Simulation summary

SCAN run on BiI in P63/mmc (remark: doubtful: it includes the strain energy of another functional's geometry) finished: formation energy per atom = 0.4 eV/atom [experimental value: BiI (C2/m): formation enthalpy = -13.33 kcal/mol, or -0.289 eV/atom (298 K)]
r2SCAN meta-GGA run on YSc₂AlN₄ in Cmme, No. 67 finished: formation energy per atom = -1.8 eV/atom
r2SCAN meta-GGA run on Sn₄SSe₄Te₃ in Pm, No. 6 (remark: doubtful: it includes the strain energy of another functional's geometry) finished: formation energy per atom = -0.2 eV/atom
PW91 run on hexagonal ReB₂ finished: formation energy per atom = -0.4 eV/atom
optB88-vdW run on Mo3ReSe8 in Pmm2 finished: formation energy per atom = -0.5 eV/atom
DFT (PBEsol) run on VSi in Fm-3m, No. 225 finished: formation energy per atom = 0.0 eV/atom
DFT (PBEsol) run on Ga₃AlO₆ in R32, No. 155, R32 chemical order, 38% hetero-pairs finished: formation energy per atom = -2.2 eV/atom
DFT (PBEsol) run on In2PSb in P3m1 finished: formation energy per atom = -0.1 eV/atom
DFT (PBEsol) run on In4AlP2As3 in C2 finished: formation energy per atom = -0.3 eV/atom
DFT-LDA run on InGaAsSb in Pmm2 (remark: doubtful: it includes the strain energy of another functional's geometry) finished: formation energy per atom = -0.1 eV/atom
DFT (PBE) run on NbMn10Bi5 in I422 finished: formation energy per atom = 0.5 eV/atom
r2SCAN meta-GGA run on Na₂Ta₂O₃S₃ in R3, No. 146 finished: formation energy per atom = -1.8 eV/atom
PET-OMat-S (machine-learned potential) run on CrMoN2 in P-3m1 finished: formation energy per atom = -0.5 eV/atom
r2SCAN meta-GGA run on Sr₃ZrSn₂O₉ in P-3m1, No. 164 finished: formation energy per atom = -2.8 eV/atom
MACE-MPA-0 (machine-learned potential) run on Ta₂NbMoC₄ in C2/m, No. 12 finished: formation energy per atom = -0.4 eV/atom
LAK run on NiAs-type NiTe (remark: doubtful: it includes the strain energy of another functional's geometry) finished: formation energy per atom = 0.0 eV/atom [experimental value: formation enthalpy = -8.52 kcal/mol (NiAs type, 298 K)]
DFT (PBE) run on In₂CN in R-3m, No. 166 finished: formation energy per atom = 0.9 eV/atom
DFT (PBEsol) run on Cd₂SeTe in P3m1, No. 156 finished: formation energy per atom = -0.5 eV/atom
DFT (PBE) run on Ta₂O₅ in I4/mmm, No. 139 finished: formation energy per atom = -2.8 eV/atom [experimental value: Ta2O5 (phase not stated): formation enthalpy = -2048 kJ/mol (298 K)]
PET-MAD-S 1.6 (machine-learned potential) run on VTaNb₂N₄ in P3m1, No. 156 finished: formation energy per atom = -1.3 eV/atom
r2SCAN meta-GGA run on Sn₆Ge₂SSe₅Te₂ in Pm, No. 6 finished: formation energy per atom = -0.3 eV/atom
r²SCAN+rVV10 run on Mn₃Fe₃Ge₂ in R-3m, No. 166 (remark: doubtful: it includes the strain energy of another functional's geometry) finished: formation energy per atom = 0.0 eV/atom
DFT (PBE) run on In₃La in Pm-3m, No. 221 finished: formation energy per atom = -0.5 eV/atom [experimental value: formation enthalpy = -209 kJ/mol, or -0.542 eV/atom (AuCu3 type, 298 K, calorimetry)]
PBE+D3(BJ) run on AgInBr2I2 in P2/m finished: formation energy per atom = -0.8 eV/atom
PET-OMat-S (machine-learned potential) run on A15 V3Sb in Pm-3n finished: formation energy per atom = -0.2 eV/atom
SevenNet-0 (machine-learned potential) run on NiCu in Cmmm, No. 65 finished: formation energy per atom = 0.1 eV/atom
DFT (PBEsol) run on NaMnO₂ in P-1, No. 2 finished: formation energy per atom = -1.8 eV/atom
DFT (PBE) run on InGaO3 in R32 finished: formation energy per atom = -1.6 eV/atom
PBE+U run on BiFe₂CoO₆ in P2₁/c, No. 14 finished: formation energy per atom = -1.4 eV/atom
MACE-MPA-0 (machine-learned potential) run on Ga₂B₂AsSb₃ in Pm, No. 6 finished: formation energy per atom = 0.2 eV/atom
MACE-MPA-0 (machine-learned potential) run on spinel CdAl2O4 in Fd-3m finished: formation energy per atom = -2.6 eV/atom [experimental value: formation enthalpy = -1917 kJ/mol (298 K, Kubaschewski's thermochemical tables)]
rev-vdW-DF2 run on PtReSe₂Te₂ in Pm, No. 6 finished: formation energy per atom = -0.1 eV/atom